{"formula": "gamma-molybdenum monocarbide", "xc": "LDA", "DOS within ~0.2 eV of E_F [states/eV per atom]": 0.213, "average v_F [10⁵ m/s]": 5.610}
{"formula": "defect chalcopyrite cadmium gallium selenide", "experiment": "volume 25.28 Å³/atom (diffraction)", "xc": "PBE", "volume per atom [Å³/atom]": 27.0}